DFT results

AM05 gives Ni4SeTe3 (P-3m1) (P-3m1 order with 50% unlike pairs) a volume of 17.3 Å³ per atom.

optB86b-vdW gives cubic perovskite BaZrO3 (Pm-3m starting model) a calculated band gap of 3.22 eV. Measurements on BaZrO3 (Pm-3m) find a band gap of 5.3 eV (cubic perovskite).

DFT (r2SCAN) gives O4 Sr1 Ta1 Zn1 (I4mm) a volume of 14.0 Å³ per atom.

HSE06@PBE predicts that Cd5 Mg3 O8 (Pm) has a calculated smallest direct gap of 1.659 eV.

HSE06@PBE predicts that Ca2 O6 Sn1 Te1 (C2/m) (+1.5% biaxial strain parallel to (001)) has a calculated band gap of 2.04 eV.

GFN1-xTB (tight binding) gives WMoSe4 (P-6m2) (-2.25% uniaxial strain along [0001]) a calculated smallest direct gap of 1.277 eV. As measured, unstrained WMoSe4 (alloy, P63/mmc) has a smallest direct gap of 1.56 eV (optical absorption at room temperature).

DFT (r2SCAN) predicts that Ni has an elastic constant C12 of 174.4 GPa, an elastic constant C44 of 151.1 GPa and a largest spin moment on one atom of 0.787 μB. Experiment gives Ni (Fm-3m) a C12 of 150.8 GPa (fcc), a C44 of 122 GPa (fcc, single crystal) and an ordered moment of 0.6 μB (fcc, for Ni, 0 K, neutron diffraction).

DFT (PBE) predicts that a 2D sheet of As has an electron affinity of 3.82 eV.

DFT (PBE) gives Hf2 I1 P1 Si2 (P4mm) a volume of 20.0 Å³ per atom.

DFT (LDA) predicts that Co1 Cu1 Ni1 (P3m1) has a density of states within about 0.2 eV of the Fermi level of 1.130 states/eV per atom, a mean Fermi velocity of 2.867 10⁵ m/s, a spin polarisation near the Fermi level of -67.73 % and a largest spin moment on one atom of 1.557 μB.

LAK gives AlB2N3 (Fmm2) (at 1 GPa) a calculated band gap of 3.48 eV.

DFT (PBE) gives MoSn3S8 (R-3m) (+2.4% biaxial strain in the (0001) plane, other dimensions held) a density of states within about 0.4 eV of the Fermi level of 0.493 states/eV per atom, an energy relative to the unstrained cell of 5.875 meV/atom and a mean in-plane stress, positive in tension of 1.660 GPa.

DFT (PBE) predicts that Mg5HgSe2Te4 (P3m1) has a density of 4.257 g/cm³, a mean distance to the nearest neighbour of 2.711 Å, a lattice constant a of 4.512 Å, a lattice constant c of 21.91 Å and a mean distance from the Mg site to its 4 nearest neighbours of 2.743 Å.

DFT (r2SCAN) predicts that Al3 O6 Sc1 (Cm) (in the ScGa3O6 lattice) (remark: doubtful) has an electron effective mass of 0.59 electron masses.

GW (G0W0@PBE) predicts that cubic NaTaO3 (Pm-3m) (under uniaxial strain of -3% in the [001] direction) has a calculated band gap of 3.44 eV. As measured, NaTaO3 (perovskite) has a band gap of 4.0 eV (undoped photocatalyst).

PET-OMAD-S (machine-learned potential) gives PtIr2Al6 (Pmmm) (-1% biaxial strain in the (001) plane) a volume of 16.8 Å³ per atom.